Calculated properties

[r2SCAN] Cd2Zr3O8 (C2/m) (remark: without LO-TO splitting): top zone-centre optical mode = 658 cm^-1
[r2SCAN] AlCu (I41/amd): ρ_ph(300 K) in the ab plane = 6.372 μΩ-cm, phonon-induced electrical resistivity in the c direction at 300 K = 7.983 μΩ-cm, electron-phonon coupling strength λ = 0.339, mean free path of electrons at 300 K = 12.85 nm [measured: AlCu (body-centered orthorhombic): resistivity = 11.4 μΩ cm]
[WC] LiAlI4 (I-4), -1% biaxial strain in the (100) plane: mean atomic volume = 39.5 Å³/atom
[HSE06+BSE] LuCuO2 (P6_3/mmc), under biaxial strain of -1% in the (10-10) plane (remark: doubtful): ground-state direct-exciton binding energy = 0.837 eV, refractive index n at 589 nm with electron-hole interaction = 2.380
[WC] Mg3ZnGe2O8 (R-3m): excess enthalpy over a mechanical mixture of Fd-3m Mg2GeO4 and Fd-3m Zn2GeO4 = -6.936 meV per atom
[r2SCAN+D3(BJ)] CdF2 (cadmium fluoride) (P3m1): frequency of the lowest Γ-point optical mode (negative values denote imaginary frequencies) = 44.03 cm^-1
[HSE06] Hf4Sn2Bi3Sb3 (Fmm2): calculated band gap E_g = 0.00 eV
[PBEsol] InGa2Sb3 (Imm2): Voigt–Reuss–Hill shear modulus = 26.45 GPa, Hill Young's modulus E_H = 67.07 GPa, Poisson's ratio (Voigt–Reuss–Hill average) = 0.268, Vickers hardness H_V from an empirical formula = 3.994 GPa, longitudinal wave speed c_L in a polycrystal = 3.849 km s⁻¹, shear sound speed (polycrystalline) = 2.168 km s⁻¹
[HSE06] SrCaBi2O6 (R3), -1.5% biaxial strain in the (10-10) plane: calculated band gap E_g = 3.48 eV
[PBEsol] Ba3PtO4 (I4/mmm), under biaxial strain of +0.5% in the (001) plane: mean atomic volume = 17.8 Å³/atom
[HSE06] ordered Mg0.2Hg0.4Zn0.4Te (Imm2): calculated band gap E_g = 1.12 eV
[rVV10] ZrPtS2Se2 (P-3m1): mean atomic volume = 22.9 Å³/atom
[AM05] ordered Ga0.5Al0.5P0.5As0.5 (R3m), uniaxial strain ε = -3% along [0001]: calculated minimum direct band gap = 1.013 eV
[LDA] InAl2P2Sb (P3m1): formation enthalpy = -0.26 eV atom⁻¹
[LDA] ordered Si1.5Ge0.5N2O (P1) (remark: doubtful: it includes the strain energy of another functional's geometry): formation enthalpy = -1.58 eV atom⁻¹
[LDA] ordered GaAs0.5Sb0.5 (P3m1), uniaxial strain ε = +2.4% along [11-20]: strain-induced change in total energy = 4.061 meV per atom, uniaxial stress (+ tensile, − compressive) = 2.206 GPa
[r2SCAN+SOC] Hf10ZnCd (I4/mmm): D(E) averaged from about 0.4 eV below to about 0.4 eV above E_F = 1.024 states/eV per atom
[DD-RSH-CAM+SOC] BaBiBS4 (C2/m): calculated minimum direct band gap = 3.104 eV [measured: band gap = 2.34 eV (experimental value quoted from Geng et al.)]
[MACE-MPA-0 (machine-learned potential)] Y6Pd2LiHg3 (I4mm): frequency of the lowest Γ-point optical mode (negative values denote imaginary frequencies) = 43.77 cm^-1
[r2SCAN] In2Ti2O7 (C2/m), under biaxial strain of -2% in the (001) plane: strain-induced change in total energy = 7.594 meV per atom, half-trace of the in-plane stress tensor (compression negative) = -4.512 GPa
[r2SCAN+D3(BJ)] SnPtS2Se2 (P-3m1), -2% biaxial strain in the (0001) plane: calculated minimum direct band gap = 1.691 eV
[LDA] InSbSSe2 (P3m1), +3% shear strain between [11-20] and [1-100]: strain-induced change in total energy = 1.920 meV per atom, stress in shear = 0.835 GPa
[PBEsol] HfTiFe4 (F-43m) (remark: doubtful): formation enthalpy = -0.35 eV atom⁻¹
[HSE06] HfZr2Nb6Mo3 (Cmmm): formation enthalpy = 0.00 eV atom⁻¹